* Ni3Sn (#139): PET-OMat-S (machine-learned potential) volume per atom 12.9 Å3/atom; vs measured: Ni3Sn (Fm-3m): volume = 13.37 Å³/atom (diffraction)
* Ru2PtCu2Al3 (#35): r2SCAN volume per atom 13.5 Å3/atom
* NiCuSb2 (#164), (11-20) in-plane biaxial strain of -1%: r2SCAN volume per atom 18.1 Å3/atom; vs measured: unstrained NiCuSb2 (P-3m1): volume = 18.26 Å³/atom (diffraction)
* AgHg2GaTe4 (#121), (001) in-plane biaxial strain of -2.4%: PET-OMAD-S+D3(BJ) (machine-learned potential) volume per atom 30.6 Å3/atom
* YPd3Au2 (#65): MACE-MPA-0 (machine-learned potential) volume per atom 19.1 Å3/atom
* Mg2Pb2SnS5 (R3m), at 1 GPa: PBEsol volume per atom 21.7 Å3/atom
* moncheite (platinum ditelluride), -0.5% axial strain in the [11-20] direction: optB86b-vdW volume per atom 25.0 Å3/atom; vs measured: unstrained PtTe2 (P-3m1): volume = 24.43 Å³/atom (diffraction)
* ordered Mg0.75Zn0.25Te (#215), (111) in-plane biaxial strain of +3%: WC volume per atom 33.1 Å3/atom
* Mg3HgSSe3 (#38): LAK volume per atom 26.7 Å3/atom
* Ca3LaY3O9 (#146): r2SCAN volume per atom 15.6 Å3/atom
* In3AlP2As2 (#160): PBEsol volume per atom 25.4 Å3/atom
* ScV3O6 (#146): MACE-MPA-0 (machine-learned potential) volume per atom 11.0 Å3/atom
* BaZrAs2O8 (#147): rMS-RPBEl volume per atom 17.0 Å3/atom
* Ti3TaO (Pm-3m): N12 volume per atom 14.0 Å3/atom
* Ga3BN3As (P3m1): r2SCAN volume per atom 12.0 Å3/atom
* Pb3Sn2SeTe4 (R-3m), -0.8% biaxial strain in the (11-20) plane: HSE06 volume per atom 32.2 Å3/atom